Calculated properties

formula; symmetry; experiment; theory; calculated bandgap energy [eV]
Pt3RhSc4; P4/mmm, No. 123; -; r²SCAN; 0.00
In3PaSe8Y3; R-3m, No. 166; -; r2SCAN+rVV10; 0.73
olivine lithium nickel phosphate; -; optical gap = 5.1 eV (powder, main absorption edge in diffuse reflectance); r2SCAN+U; 4.31
Cu8Rb3S6; C2/m, No. 12; band gap = 0 eV (metallic, no gap); r²SCAN; 0.00
AgF6FeZn; P-31c, No. 163; -; r2SCAN+U; 1.90
Ga3IrRh2Zr3; P-62m, No. 189; -; r²SCAN; 0.00
K2AgNiBr6; I4/m; -; HSE; 0.15
Y4SiSeS2; P2/m; -; HSE; 0.00
Ba8Bi10O27; R-3, No. 148; -; r²SCAN; 0.00
ferroferric oxide (Fe3O4); Imma, No. 74; -; HSE; 0.84
AuLa2Si; Amm2, No. 38; -; r²SCAN; 0.00
CdF6Ir; R-3, No. 148; -; HSE; 2.08
Cl12InSbTl4; P4/mmm, No. 123; -; r2SCAN+rVV10; 1.70
BiS3Sc; P2_1/m, No. 11; -; HSE; 1.81
Ag3Ba2Ge; Pmm2, No. 25; -; r²SCAN; 0.00
RbPdU2S4; Cmcm; -; HSE; 0.00
C4H9N9O5; P-1, No. 2; -; r2SCAN+rVV10; 1.83
indium(III) telluride (In2Te3); Cm, No. 8; In2Te3 (α, F-43m): band gap = 1.2 eV (0 K); HSE; 0.70
Cr(PO4)(OH); P-1; -; HSE; 1.63
ScTi2V; P4/mmm, No. 123; -; r²SCAN; 0.00
Ag2(NH3)4SO4; P-421c; -; r2SCAN+rVV10; 3.09
Ca5Mn8O21Sr3; P1, No. 1; -; HSE; 0.00
LiMg2N4Tc; Pmn2_1, No. 31; -; HSE; 3.18
Hf2SbSe6; C2/m, No. 12; -; r2SCAN+rVV10; 0.00